{"compound": "ErNiSb", "space_group": "F-43m, cubic", "system": "constrained to the ErNiBi lattice", "method": "PET-OMat-S (machine-learned potential)", "Voigt–Reuss–Hill shear modulus [GPa]": 52.09, "Hill-averaged Young's modulus [GPa]": 125.3, "C11 [GPa]": 153.4, "C12 [GPa]": 28.65, "C44 [GPa]": 46.16, "Poisson's ratio (Voigt–Reuss–Hill average)": 0.203}
{"compound": "PdRh4Si2", "space_group": "R-3m, rhombohedral", "method": "MACE-MPA-0 (machine-learned potential)", "Voigt–Reuss–Hill shear modulus [GPa]": 31.68, "Hill-averaged Young's modulus [GPa]": 90.13, "C11 [GPa]": 266.0, "C12 [GPa]": 237.1, "C13 [GPa]": 158.2, "C33 [GPa]": 194.8}
{"compound": "Mn2Pb3Se3Te2", "space_group": "R-3m, rhombohedral", "method": "PET-OMat-S (machine-learned potential)", "Voigt–Reuss–Hill shear modulus [GPa]": 19.08, "Hill-averaged Young's modulus [GPa]": 50.38, "C11 [GPa]": 62.10, "C12 [GPa]": 34.20, "C13 [GPa]": 38.42, "C33 [GPa]": 78.51}
{"compound": "Fe4Mn3", "space_group": "I4/mmm, tetragonal", "method": "MEAM (force field)", "Voigt–Reuss–Hill shear modulus [GPa]": 68.82, "Hill-averaged Young's modulus [GPa]": 179.2, "C11 [GPa]": 202.8, "C12 [GPa]": 127.3, "C13 [GPa]": 120.6, "C33 [GPa]": 214.1}
{"compound": "A15 niobium stannide", "space_group": "Pm-3n, cubic", "experiment": "Young's modulus = 130 GPa (A15, polycrystal, 300 K, reacted layer, about 1-2 at.% Cu, slightly Sn-poor, vibrating reed), C11 = 253.8 GPa (A15, single crystal), C12 = 112.4 GPa (single crystal, 300 K, ultrasonic velocity), C44 = 40.8 GPa (300 K)", "method": "PET-OMat-S (machine-learned potential)", "remark": "doubtful: the cell is unstable against strain in DFT", "Voigt–Reuss–Hill shear modulus [GPa]": 28.60, "Hill-averaged Young's modulus [GPa]": 80.63, "C11 [GPa]": 202.3, "C12 [GPa]": 121.8, "C44 [GPa]": 22.70, "Poisson's ratio (Voigt–Reuss–Hill average)": 0.410}
{"compound": "Ca5In4Sn", "space_group": "P4/mmm", "method": "MACE-MPA-0 (machine-learned potential)", "Voigt–Reuss–Hill shear modulus [GPa]": 18.88, "Hill-averaged Young's modulus [GPa]": 47.32, "C11 [GPa]": 45.59, "C12 [GPa]": 24.97, "C13 [GPa]": 25.24, "C33 [GPa]": 45.67}
{"compound": "ScTi3P2", "space_group": "I4mm", "method": "PET-OMat-S (machine-learned potential)", "Voigt–Reuss–Hill shear modulus [GPa]": 77.51, "Hill-averaged Young's modulus [GPa]": 193.6, "C11 [GPa]": 197.9, "C12 [GPa]": 99.86, "C13 [GPa]": 74.54, "C33 [GPa]": 265.3}
{"compound": "AgBi2LaLi2", "space_group": "P-3m1, trigonal", "method": "optB86b-vdW", "Voigt–Reuss–Hill shear modulus [GPa]": 15.01, "Hill-averaged Young's modulus [GPa]": 40.60, "C11 [GPa]": 86.70, "C12 [GPa]": 23.44, "C13 [GPa]": 28.91, "C33 [GPa]": 76.40}
{"compound": "FeGaZn", "space_group": "Pmmm, orthorhombic", "method": "MACE-MPA-0 (machine-learned potential)", "Voigt–Reuss–Hill shear modulus [GPa]": 55.46, "Hill-averaged Young's modulus [GPa]": 141.9, "Poisson's ratio (Voigt–Reuss–Hill average)": 0.280, "polycrystalline P-wave velocity [km s⁻¹]": 5.212, "transverse sound velocity vt of the polycrystalline aggregate [km s⁻¹]": 2.883, "elastic Debye temperature θD [K]": 380.8}
{"compound": "Al2Co3Nb3", "space_group": "R32, rhombohedral", "method": "MACE-MPA-0 (machine-learned potential)", "Voigt–Reuss–Hill shear modulus [GPa]": 38.39, "Hill-averaged Young's modulus [GPa]": 107.9, "C11 [GPa]": 246.2, "C12 [GPa]": 187.8, "C13 [GPa]": 140.4, "C33 [GPa]": 286.4}
{"compound": "Hf3PdSb2Zr3", "space_group": "P-62m, hexagonal", "method": "PET-OMat-S (machine-learned potential)", "Voigt–Reuss–Hill shear modulus [GPa]": 49.22, "Hill-averaged Young's modulus [GPa]": 129.7, "C11 [GPa]": 187.8, "C12 [GPa]": 81.03, "C13 [GPa]": 99.09, "C33 [GPa]": 137.7}
{"compound": "CuSbN2", "space_group": "I-42d", "method": "vdW-DF2", "Voigt–Reuss–Hill shear modulus [GPa]": 40.00, "Hill-averaged Young's modulus [GPa]": 105.8, "C11 [GPa]": 126.5, "C12 [GPa]": 82.33, "C13 [GPa]": 84.15, "C33 [GPa]": 145.7}